Calculated properties

r²SCAN+D3(BJ)-ATM run on MoReS3Se (space group P3m1) finished: magnetic moment = 0.1 μB/atom
r2SCAN meta-GGA run on Eu1 S1 Se1 Tl1 (space group R3m) finished: magnetic moment = 1.5 μB/atom
vdW-DF-cx run on CdCl2-type CoCl2 (space group R-3m), -0.8% uniaxial strain along [11-20] finished: magnetic moment = 1.0 μB/atom
DFT-LDA run on Fe1 O3 Sb1 (space group R3m), uniaxial strain ε = +4.5% along [1-100] finished: magnetic moment = 0.5 μB/atom
PW91 run on Co1 Ni1 Pd1 (space group P3m1) finished: magnetic moment = 0.9 μB/atom
PBE+U run on Eu6 Ga16 Os7 (space group Fm-3m) finished: magnetic moment = 1.5 μB/atom
WC run on CoPd (space group R-3m) finished: magnetic moment = 1.1 μB/atom [experiment: CoPd (phase not stated): saturation moment per atom = 1.16 μB]
r2SCAN meta-GGA run on Co1 Fe7 (space group Im-3m), ε_biax = +2% in the (001) plane, all other strains zero finished: magnetic moment = 2.5 μB/atom
DFT (PBEsol) run on Co1 Mn1 Y1 (space group Imma), ε_biax = +2% in the (001) plane, all other strains zero finished: magnetic moment = 0.9 μB/atom
DFT (PBEsol) run on Ca1 O6 Pb1 Ru2 (space group I-42m) finished: magnetic moment = 0.3 μB/atom
PBE+D3(BJ) run on Br2 Fe2 O5 Sr3 (space group I4/mmm) finished: magnetic moment = 0.6 μB/atom
DFT (PBEsol) run on Al1 Co2 Cu2 (space group Imm2), uniaxial strain ε = -0.5% along [100] finished: magnetic moment = 0.5 μB/atom
r2SCAN meta-GGA run on Cr3 O9 Ta1 Tl1 (space group P-6c2) finished: magnetic moment = 0.4 μB/atom
DFT-LDA run on CuAu-type NiPt, ↑↓↑↓ spin stacking of (100) planes finished: magnetic moment = 0.0 μB/atom [experiment: Ni0.5Pt0.5 (alloy, Fm-3m): saturation moment per atom = 0.22 μB (average moment per atom)]
LDA (VWN) run on Co2 Ge1 Si1 (space group P4/mmm), uniaxial strain ε = +1% along [110] finished: magnetic moment = 0.2 μB/atom
WC run on Fe2 Ni1 Pt1 (space group P2/m), uniaxial strain ε = +1.5% along [010] finished: magnetic moment = 1.6 μB/atom